We ran GFN1-xTB (tight binding) on CoPtNi2Si4 in Pm (+1.2% biaxial strain in the (001) plane) (remark: doubtful: it relaxed to a cell whose proportions differ from the given one's by over 8%) and found that its volume is 14.1 Å3/atom.
When trigonal Te in P3221 is calculated with r2SCAN, the volume is 36.2 Å3/atom. When it is measured, the volume is 33.77 Å³/atom (diffraction).
When MoPt2-type VPt2 is calculated with MEAM (force field), the volume is 14.4 Å3/atom. Experimentally, it has a volume of 14.39 Å³/atom (diffraction).
When MoCo2 in Fd-3m is calculated with LDA (remark: doubtful), the volume is 11.3 Å3/atom.
When CoFe in Cmm2 is calculated with MEAM (force field), the volume is 11.4 Å3/atom. When CoFe (Pm-3m) is measured, the volume is 11.66 Å³/atom (diffraction).
We ran PBEsol on BiNbO4 in Cmmm and found that its volume is 14.0 Å3/atom. As measured, BiNbO4 (P-1) has a volume of 13.55 Å³/atom (diffraction).
When Pd2CuAl in P-6m2 (at 4 GPa) is calculated with r2SCAN, the volume is 13.8 Å3/atom.
When alpha-SnO in P4/nmm (-3% biaxial strain in the (001) plane) is calculated with PBE+D3(BJ), the volume is 16.7 Å3/atom. As measured, unstrained SnO (P4/nmm) has a volume of 17.46 Å³/atom (diffraction).
When ZrNb4C2N3 in R-3m is calculated with PBE, the volume is 11.3 Å3/atom.
We ran PBEsol on Cd4SeS3 in Pm-3m and found that its volume is 20.3 Å3/atom.
When CdP2 in I4122 is calculated with PBEsol, the volume is 21.6 Å3/atom. Measurements on CdP2 (Pna21) find a volume of 23.07 Å³/atom (diffraction).
We ran MACE-MPA-0 (machine-learned potential) on KAuO2 in Cmcm (+1% uniaxial strain along [001]) and found that its volume is 21.0 Å3/atom. As measured, unstrained KAuO2 (Pmmm) has a volume of 15.75 Å³/atom (diffraction).
When LaAgO2 in R-3m is calculated with PET-OMAD-S (machine-learned potential), the volume is 18.9 Å3/atom.
When TaIrTe4 in Pmn21 (+1% biaxial strain in the (001) plane) is calculated with PBE+D3(BJ), the volume is 25.4 Å3/atom.
We ran PBEsol on α-cristobalite-like CO2 in P41212 (-3.6% biaxial strain in the (001) plane) and found that its volume is 7.2 Å3/atom. When unstrained CO2 (Pa-3) is measured, the volume is 14.82 Å³/atom (150 K, diffraction).
We ran SCAN on LaNi2P2 in I4/mmm (+2% uniaxial strain along [110]) (remark: doubtful: it relaxed to a cell whose proportions differ from the given one's by over 8%) and found that its volume is 15.8 Å3/atom. When unstrained LaNi2P2 (I4/mmm) is measured, the volume is 15.47 Å³/atom (diffraction).
When SnSiO4 in F222 (-1% biaxial strain in the (001) plane) is calculated with MACE-MPA-0 (machine-learned potential), the volume is 17.6 Å3/atom.
When Ti2CdPb in Pmmm is calculated with PBE, the volume is 19.9 Å3/atom.
We ran PBE on MnSn2 in I4/mcm and found that its volume is 19.9 Å3/atom. Experimentally, it has a volume of 19.94 Å³/atom (157 K, diffraction).
When Sr5V2InO10 in I4/mmm is calculated with PBE+U, the volume is 14.5 Å3/atom.
We ran PET-OMat-S (machine-learned potential) on GeS in R3m (+0.75% biaxial strain in the (0001) plane) and found that its volume is 21.2 Å3/atom. When unstrained GeS (Pnma) is measured, the volume is 20.48 Å³/atom (diffraction).
We ran PBEsol on rock-salt AgBr (+1% biaxial strain in the (111) plane) and found that its volume is 22.9 Å3/atom. As measured, unstrained AgBr (Fm-3m) has a volume of 24.07 Å³/atom (diffraction).
We ran r2SCAN on LuOs2Si2 in I4/mmm (-3% biaxial strain in the (100) plane) and found that its volume is 15.8 Å3/atom.
When Fe2CuNi5 in Pmmm is calculated with MACE-MPA-0 (machine-learned potential), the volume is 11.3 Å3/atom.